DFT results

Compound; Symmetry; Case; experiment; Functional; Result
V2Ti3MoN6; Pmm2; -; -; DFT (PBEsol); "theoretical density 6.453 g/cm^3; average nearest-neighbour interatomic distance 2.064 Å; a-axis length 2.937 Å; b 4.177 Å; c-axis lattice parameter 8.923 Å; average of the 6 shortest interatomic distances from the Mo site 2.125 Å"
CoAl; P213; -; CoAl (B2, Pm-3m): density = 6.14 g/cm³ (from lattice parameters); DFT (PBE); "theoretical density 5.890 g/cm^3; average nearest-neighbour interatomic distance 2.381 Å; a-axis length 4.593 Å; average of the 7 shortest interatomic distances from the Co site 2.462 Å"
Ga4SbN3; P-43m; -; -; DFT (PBE); "theoretical density 5.901 g/cm^3; average nearest-neighbour interatomic distance 2.131 Å; a-axis length 4.994 Å; average of the 4 shortest interatomic distances from the Sb site 2.443 Å"
W2MoN3; I4/mmm; -; -; DFT (r2SCAN); "theoretical density 13.61 g/cm^3; average nearest-neighbour interatomic distance 2.122 Å; a-axis length 2.897 Å; c-axis lattice parameter 14.70 Å; average of the 6 shortest interatomic distances from the Mo site 2.331 Å"
NiAs2; Fm-3m; +0.5% uniaxial strain along [110]; unstrained NiAs2 (rammelsbergite, Pnnm): density = 7.1 g/cm³ (specific gravity of natural mineral, ±0.1); DFT (PBEsol); "theoretical density 7.159 g/cm^3; average nearest-neighbour interatomic distance 2.499 Å; shortest Ni–neighbor distance in the first coordination shell 2.499 Å; maximum first-shell bond length around nickel 2.510 Å; avg. transverse strain εT -0.193 %"
AuGaSSe; P-3m1; -; -; PBE+D3(BJ); "theoretical density 7.457 g/cm^3; average nearest-neighbour interatomic distance 2.453 Å; a-axis length 3.523 Å; c-axis lattice parameter 15.65 Å; average of the 4 shortest interatomic distances from the Au site 2.645 Å"
MgCu4Sn; F-43m; +0.75% uniaxial strain along [110]; -; DFT (PBE); "theoretical density 7.385 g/cm^3; average nearest-neighbour interatomic distance 2.638 Å; shortest Cu–neighbor distance in the first coordination shell 2.490 Å; maximum first-shell bond length around copper 2.537 Å; avg. transverse strain εT -0.201 %"
CoH; Fm-3m; -; a = 3.712 Å (powder, 95 K, neutron diffraction); DFT (PBE); "theoretical density 7.861 g/cm^3; average nearest-neighbour interatomic distance 1.850 Å; a-axis length 3.700 Å; average of the 6 shortest interatomic distances from the Co site 1.850 Å"